| Compound | Symmetry | Theory | Mean atomic volume [Å^3/atom] | measured |
|---|---|---|---|---|
| Ca8CuZn2 | C2/m | DFT (r2SCAN) | 31.4 | - |
| CuAgAu₄ | Cmmm, #65 | DFT (r2SCAN) | 16.7 | - |
| C6H12BO4N2Br | P1 | r²SCAN+rVV10 | 10.2 | volume = 10.85 Å³/atom (293 K, diffraction) |
| Rb2Na4P6O18·6H2O | P-1 | DFT (r2SCAN) | 11.8 | volume = 11.93 Å³/atom (diffraction) |
| V₃CrCo₁₂ | P4/mmm, #123 | DFT (r2SCAN) | 10.9 | - |
| HfFe₄Rh | F-43m, #216 | DFT (r2SCAN) | 13.5 | - |
| CuNb4Te2Se6 | C2/m | r²SCAN+rVV10 | 22.0 | - |
| K₂FeF₅ | Pnma, #62 | r²SCAN+U | 14.9 | volume = 15.15 Å³/atom (296 K, diffraction) |
| SrPbMn₂Cl₈ | I-4m2, #119 | r²SCAN+U+rVV10 | 29.6 | - |
| Zr₄NiSi₄ | C2/m, #12 | DFT (r2SCAN) | 16.7 | - |
| PON | P1, #1 | DFT (r2SCAN) | 12.5 | - |
| Nb₂NiS₄ | C2/m, #12 | DFT (r2SCAN) | 16.8 | - |
| Au₄GaSnSb₂ | I4/mmm, #139 | DFT (r2SCAN) | 22.3 | - |
| Y₂ScCSb | P4/mmm, #123 | DFT (r2SCAN) | 21.6 | - |
| SrCoPdGe₂ | I-4m2, #119 | DFT (r2SCAN) | 19.0 | - |
| K₂NaYBr₆ | P2₁/c, #14 | r²SCAN+rVV10 | 31.9 | - |